Computed values

With non-SCC DFTB (tight binding), we obtain for silicon(IV) oxide (SiO₂) (Ibam) (uniaxial strain ε = -1.2% along [100]) an atomic volume of 12.8 A^3/atom. In experiments on unstrained SiO2 (P3221), the volume is 12.57 Å³/atom (diffraction).

With PET-MAD-S 1.6 (machine-learned potential), we obtain for rhombohedral BaBiO3 (R-3) (+1.5% biaxial strain in the (11-20) plane) an atomic volume of 16.7 A^3/atom. In experiments on unstrained BaBiO3 (R-3), the volume is 16.52 Å³/atom (diffraction).

With r2SCAN meta-GGA, we obtain for Ca2Pb (Fm-3m) an atomic volume of 36.4 A^3/atom.

With GGA-PBEsol, we obtain for NSc₂ (I4₁/amd) an atomic volume of 15.5 A^3/atom.

With PET-OMAD-S (machine-learned potential), we obtain for VWTaRu (F-43m) an atomic volume of 14.8 A^3/atom.

Calculations on Ge₂SSe₃ (Pm) with r2SCAN+D3(BJ) yield an atomic volume of 22.1 A^3/atom.

Calculations on Ge₅SiSn₄ (Cm) with BEEF-vdW yield an atomic volume of 28.7 A^3/atom.

Calculations on Nb₂Sb₃Ta (Imm2) (at 6 GPa) with HSE06 hybrid DFT yield an atomic volume of 20.0 A^3/atom.

Calculations on C40 tantalum digermanide with HSE06 hybrid DFT yield an atomic volume of 16.0 A^3/atom. As measured, TaGe2 (P6222) has a volume of 15.79 Å³/atom (diffraction).

With MS0, we obtain for C₃TiZr₂ (I4/mmm) an atomic volume of 12.2 A^3/atom.

Calculations on stannite CdCu₂SiTe₄ with r2SCAN meta-GGA yield an atomic volume of 28.0 A^3/atom.

With r2SCAN+SOC, we obtain for Hg₂MgSe₄Zn (R3m) (uniaxial strain ε = +0.8% along [0001]) an atomic volume of 26.9 A^3/atom.

With r2SCAN meta-GGA, we obtain for S₄SeSr₅ (C2/m) an atomic volume of 28.2 A^3/atom.

Calculations on Fr4Na4Te3Se (I4mm) (+1% uniaxial strain along [110]) with r2SCAN meta-GGA yield an atomic volume of 40.4 A^3/atom.

With HSE06 hybrid DFT, we obtain for CuZnAs (P63mc) (+1.6% biaxial strain in the (11-20) plane) an atomic volume of 18.5 A^3/atom.

With HSE06 hybrid DFT, we obtain for Zn2STe (P3m1) (+2.4% biaxial strain in the (11-20) plane) an atomic volume of 25.1 A^3/atom.